Calculated properties

Cd1 Mg3 Te16 Zn12 (I-4m2)
functional: HSEsol
volume per atom: 29.2 A^3/atom

B2 Fe4 Mn1 Si1 (C2/m)
functional: r2SCAN
volume per atom: 10.0 A^3/atom

Zr$_{2}$SnC MAX phase (P6$_{3}$/mmc)
functional: r2SCAN
density ρ: 7.19 g cm⁻³
formation energy with respect to competing phases: -17 meV/atom
cohesive energy: 6.43 eV atom⁻¹
DOS(E$_{F}$): 0.39 per eV per atom
measured: density = 7.16 g/cm³ (211 MAX phase, theoretical density from lattice parameters)

Ag3 Au1 Te2 (I4$_{1}$32)
functional: HSE06
theoretical energy gap: 0.53 eV
measured: band gap = 0.58 eV (cubic petzite, powder, 300 K, UV-Vis-NIR diffuse reflectance)

Bi1 Ni2 O6 Sc1 (R3)
functional: r2SCAN+U
heat of formation: -1.84 eV atom⁻¹

Ag2 Li1 Mg2 (Cmcm)
functional: r2SCAN
volume per atom: 17.8 A^3/atom

Mn2 Pd9 Tl1 (P4/mmm), (112) surface
functional: r2SCAN
E$_{surf}$: 1.45 J/m²

Mn1 O6 Ti2 Zn1 (R3)
functional: r2SCAN+U
shear elastic modulus: 79 GPa
Young modulus: 207 GPa

Cu2 Ti1 V1 (P4/nmm), (100) surface
functional: r2SCAN
E$_{surf}$: 2.20 J/m²

Cu4 P10 Sb1 (R3m), (10-11) surface
functional: RPBE
remark: on the CuP3 side of (10−11), next to P
dissociative adsorption barrier of gas-phase H$_{2}$ (RPBE): 1.134 eV
H$_{2}$ dissociation TS energy (RPBE): 1.13 eV
dissociative chemisorption energy of H$_{2}$ with fragments on neighbouring sites at the RPBE level: 0.20 eV

Cd1 Mg24 Te32 Zn7 (P-43m)
functional: HSEsol
theoretical band-gap energy (incl. SOC): 2.42 eV
density ρ: 4.24 g cm⁻³
formation energy with respect to competing phases: 13 meV/atom

Al1 Fe1 Nb1 (Cmcm)
functional: r2SCAN
r.m.s. velocity on the Fermi surface: 1.65 10⁵ m/s
plasma frequency ω$_{p}$ along a: 2.20 eV
plasma frequency along the b axis: 1.80 eV
ω$_{p}$,c: 2.31 eV

Bi3In5O12 (Ia-3d)
functional: G0W0 with spin-orbit coupling
theoretical energy gap: 3.52 eV

ordered Hf$_{0.5}$Ti$_{0.5}$C (R-3m), (10-14) surface
functional: RPBE
remark: on (10−14), next to C and Hf
dissociative chemisorption energy of N$_{2}$ with fragments on neighbouring sites at the RPBE level: -0.21 eV

Ba2Pt5Ge3 (Ibam), (100) surface
functional: RPBE
remark: on (100), with the saddle 2.04 eV below the gas
dissociative adsorption barrier of gas-phase O$_{2}$ (RPBE): 0.00 eV

K16 Na16 O48 Sn1 Te15 (P3)
functional: r2SCAN
magnetic moment: 0.00 μ_B/atom

Co1 Li1 Mn1 O4 (Imma), neutral Vac$_\text{O}$, O-rich regime
functional: r2SCAN
defect formation energy: 3.81 eV

As1 Ni1 Ta2 (P2$_{1}$/m), (11-2) surface, spin-paired calculation
functional: r2SCAN
WF: 4.38 eV

Au9 In2 La3 (Immm), (011) surface
functional: r2SCAN
E$_{surf}$: 0.78 J/m²

In1 N1 Ni3 (Pm-3m)
functional: PBEsol
shear elastic modulus: 73 GPa
Young modulus: 196 GPa

Si4 V5 (P4$_{1}$2$_{1}$2)
functional: PBEsol
shear elastic modulus: 91 GPa
Young modulus: 236 GPa

ZrMoN (P4/nmm), dilute Nb solute
functional: r2SCAN
solution energy of Nb relative to its pure element: -1.49 eV
Nb solution enthalpy at saturation: -0.03 eV
relaxation volume of the Nb solute: -3.6 Å^3

Al1 Ba3 Zn2 (C2/c), (131) surface
functional: r2SCAN
WF: 2.70 eV

Ba1 O72 Sr11 V24 (Pm)
functional: HSE06
theoretical band-gap energy (incl. SOC): 4.32 eV

Ag4BeGa3(SO4)8 (P1)
functional: r2SCANh
density ρ: 4.03 g cm⁻³
formation energy with respect to competing phases: 26 meV/atom

Na2 O7 U2 (C2/m)
functional: r2SCAN
shear elastic modulus: 39 GPa
Young modulus: 98 GPa

Na2UTiO6 (R3)
functional: HSEsol
heat of formation: -2.91 eV atom⁻¹

ordered HgTe$_{0.8}$S$_{0.2}$ (Imm2), (150) surface
functional: r2SCAN+rVV10
E$_{surf}$: 0.30 J/m²

Pd4 Rb1 S2 (Cmmm)
functional: r2SCAN
remark: the magnetic order is undecided
max. atomic moment: 0.05 μ_B
magnetization: 0.02 T
abs(P(E$_{F}$)): 8 %
FM stabilisation energy against the most favourable competing order: 0.0 meV per magnetic atom

Ag1 Cs1 (R-3m)
functional: r2SCAN+rVV10
magnetic moment: 0.00 μ_B/atom

Br6 Gd1 Rb3 (C2/c)
functional: an estimate of Ce³⁺'s light (r2SCAN+U ΔSCF and a learned potential's force constants, scaled to measurement)
estimated photon energy of 5d → 4f emission from trivalent cerium: 3.29 eV

O6 S2 Sn1 (Pa-3), spin-paired calculation
functional: r2SCAN
theoretical energy gap: 3.71 eV